First-principles data

crystal  space group  case  functional  volume [Å3/atom]  lab value
1T-HfSe₂  -  -  optB88-vdW  25.7  -
wurtzite AlN  -  uniaxial strain ∥ [0001]: +1%  GGA-PBEsol  10.5  unstrained AlN (P63mc): volume 10.43 Å³/atom (diffraction)
HgZnTe2  R3m  +3.6% biaxial strain in the (11-20) plane  Stillinger-Weber (force field)  31.9  -
VTiSi  F-43m  -  SevenNet-l3i5 (machine-learned potential)  17.6  -
ScCrO₃  R3c, No. 161  -  PBE+U  11.0  -
D022 TiAl₃  -  -  DFT-LDA  15.2  -
Cd₂STe  P3m1, No. 156  -  PET-OMat-S (machine-learned potential)  31.0  -
Ba2ZrTiO6  P4mm  +2% biaxial strain in the (001) plane  PET-OMAD-S (machine-learned potential)  14.1  -
VWO₅  Pmc2₁, No. 26  -  GGA-PBEsol  15.6  -
Sb₄S₃Te₃  R3m, No. 160  -  DFT-LDA  27.0  -
GeSiO₄  Pmmm, No. 47  -  rigid-ion Morse (force field)  8.9  -
In2GaSe2S2  P3m1  at 2 GPa  r²SCAN+D3(BJ)  24.4  -
cubic InP  F-43m, No. 216  -  revPBE  27.0  volume 25.03 Å³/atom (diffraction)
Ta3VSe10  Pmm2  -  GGA-PBE  26.0  -
Pt₂Co₂GeSi₃  Pm, No. 6  +2.4% (001) biaxial strain  GGA-PBEsol  13.8  -
ZrTi₃O₈  P1, No. 1  -0.5% (001) biaxial strain  SevenNet-l3i5 (machine-learned potential)  12.5  -
Al2Se3  R3  +1.5% biaxial strain in the (0001) plane  PBE+D4  24.9  unstrained Al2Se3 (Cc): volume 24.63 Å³/atom (diffraction)
LaAl₂Ge₂  P-3m1, No. 164  +1.5% (0001) biaxial strain  GGA-PBEsol  22.4  unstrained LaAl2Ge2 (P-3m1): volume 22.43 Å³/atom (diffraction)
RuNiSi₄  R-3m, No. 166  at 12 GPa  GGA-PBEsol  13.1  -
MgAl₂  Fd-3m, No. 227  -0.75% (001) biaxial strain  MEAM (force field)  18.8  -
rutile GeO₂  P4₂/mnm, No. 136  -1% (001) biaxial strain  PET-MAD-S 1.6 (machine-learned potential)  9.2  unstrained GeO2 (P42/mnm): volume 9.22 Å³/atom (diffraction)
Nb3CB2  Amm2  -  GGA-PBEsol  11.9  -
AgNiCu₂Al₄  Pmmm, No. 47  +4.5% (001) biaxial strain  PET-OMat-S (machine-learned potential)  13.8  -
Cu2SnO4  Fd-3m  -  GGA-PBE  11.8  -